Within GGA-PBEsol, Mg₅SeTe₄ [No. 119] is found to have a calculated E_g of 2.1 eV. the Ta-Nb compound Ta₁₀Nb [No. 12] was studied in GGA-PBEsol, where its bulk modulus B_0 equals 205 GPa. Within HISS, the (010) face of CsPbAs (cesium lead arsenide) [No. 160] (6.5 Å film) is found to have an electron affinity χ of 2.4 eV. Within GGA-PBEsol, substitutional Pb on the La site (PbLa) in Ba₂LaTaO₆ (barium lanthanum tantalum oxide) [No. 148] (1 in 4) is found to have a cell length a of 6.099 Å, a c lattice constant of 14.64 Å, an average of the 6 shortest interatomic distances from the doping site of 2.333 Å and a change in cell volume per atom of -0.827 %. AcZn₂VN₄ (actinium zinc vanadium nitride) [No. 121] was studied in r²SCAN, where its formation energy per atom equals -0.8 eV/atom. The (100) face of Au-Cu-In compound Au₃CuIn [No. 59] (8.3 Å film) was studied in HISS, where its calculated E_g equals 0.0 eV. the V-Rh compound VRh [No. 123] was studied in GGA-PBEsol, where its average DOS within approximately ±0.4 eV of the Fermi level equals 1.103 states/eV per atom. Experimentally, TaSe2 (P63/mmc) has a work function of 5.5 eV (film, 4 layers, in-situ ultraviolet photoemission). An atomically thin sheet of tantalum diselenide [No. 166] (1 layer) was studied in HSE06+D3(BJ), where its E_vac − E_F equals 4.7 eV.